DFT (r2SCAN) predicts that a B2Fe5Si(1 0 2) slab (I4/mcm) has a surface energy of 2.35 J/m2.
DFT (r2SCAN) gives AlCdF7Sr (Pccn) an energy of formation of -3.58 eV/atom.
DFT (r2SCAN) predicts that Al15Ga5O26 (R-3m) has a net moment of 0.00 μB/atom.
r2SCAN+rVV10 gives GeIn2Te4 (P21) an energy of formation of -0.29 eV/atom.
HSE06+D3 gives Fe8O9(OH)6 (C2) an energy of formation of -1.51 eV/atom.
In the lab, CuFe2O4 (inverse spinel) shows a saturation magnetisation of 0.17 T. r2SCAN+U predicts that CuFe2O4 (C2/m) has a largest atomic moment of 3.65 μB, a magnetisation of 0.00 T and a lead of parallel spins over the best other order of -186 meV per magnetic atom.
DFT (r2SCAN) gives C5Hf4Nb (R-3m) a bulk modulus of 259 GPa.
DFT (r2SCAN) gives a pyrite-type N2Pt(3 0 2) slab (remark: perhaps lowered by a distortion) a surface energy of 2.44 J/m2.
r2SCAN+rVV10 gives the (21-31) surface of Ge4TeSe3 (R3m) (remark: perhaps lowered by a distortion) a surface energy of 0.40 J/m2.
r2SCAN+U predicts that CoFeSc2GaO7 (Pmma) has a net moment of 0.00 μB/atom.
r2SCAN+D4 gives Zr2SBr2 (P63/mmc) an energy of formation of -1.68 eV/atom.
DFT (r2SCAN) gives Ba2AgTaO5 (Cmcm) a volume of 17.3 Å³/atom.
DFT (PBEsol) gives K2Cu4Fe2S5 (I4/mmm) a shear modulus of 33 GPa and a Young's modulus of 83 GPa.
DFT (r2SCAN) gives AgCSc (I4mm) a density of 6.21 g/cm³, an energy above competing phases of 95 meV/atom, a cohesive energy of 5.14 eV/atom and a states at Fermi level of 0.30 per eV per atom.
DFT (r2SCAN) gives B2Ca7 (P-3m1) a volume of 30.1 Å³/atom.
DFT (r2SCAN) gives HfO3Zn (P21) an energy of formation of -2.87 eV/atom.
DFT (r2SCAN) predicts that MgAlNbWN4 (P3m1) has an energy of formation of -1.16 eV/atom.
DFT (r2SCAN) predicts that VBO4 (I41/amd) has a volume of 7.9 Å³/atom.
PBEsol, harmonic gives CoLiPd2 (P-6m2) a lowest optical phonon at Γ (negative if imaginary) by PBEsol of 70 cm⁻¹, a highest phonon at Γ without the LO shift by PBEsol of 409 cm⁻¹, a lowest phonon among the waves that double the cell (negative if imaginary) by PBEsol of 29 cm⁻¹, a most imaginary phonon (negative, or 0 if there is none) by PBEsol of 0 cm⁻¹, a top of the phonon spectrum by PBEsol of 461 cm⁻¹ and a mean phonon frequency by PBEsol of 199 cm⁻¹.
r2SCAN+U+rVV10 gives C6Mn3N8S3 (P-6) a volume of 14.6 Å³/atom.
DFT (r2SCAN) predicts that Ga6AlAs7 (I-4m2) has a bulk modulus of 73 GPa.
DFT (r2SCAN) gives BaZr(BO3)2 (R-3) a shear modulus of 41 GPa and a Young's modulus of 108 GPa.
DFT (r2SCAN) predicts that LiHoCdP2 (P-3m1) has a volume of 20.1 Å³/atom.
r2SCAN+U gives FeMnNO5Zr2 (P31m) a magnetisation with spins free to turn of 0.00 T and a net moment per magnetic atom with spins free to turn of 0.00 μB.
hybrid DFT (HSE06) predicts that O6Ta2Zr (Pbcn) has an energy of formation of -2.96 eV/atom.
DFT (r2SCAN) predicts that Ca3La2N4 (Cmc21) has an energy of formation of -1.17 eV/atom.
Measurements on CaF2 (Fm-3m) find a volume of 13.59 Å³/atom (298 K, diffraction). r2SCAN+U gives CaF2 (P-31m) a volume of 15.4 Å³/atom.
DFT (r2SCAN) predicts that HfFeZn2 (R3m) (remark: the magnetic order is undecided) has a net moment of 0.43 μB/atom.
DFT (r2SCAN) gives As2Sn2Sr (R-3m) a shear modulus of 33 GPa and a Young's modulus of 79 GPa.
DFT (r2SCAN) predicts that HfZrTi2Mn8 (Cm) has a volume of 15.4 Å³/atom.
hybrid DFT (HSE06) predicts that Cr4CuS8Sc (F-43m) has a calculated band gap of 2.07 eV.
DFT (r2SCAN) predicts that O6SSr3 (P-1) has a calculated least direct gap of 3.68 eV.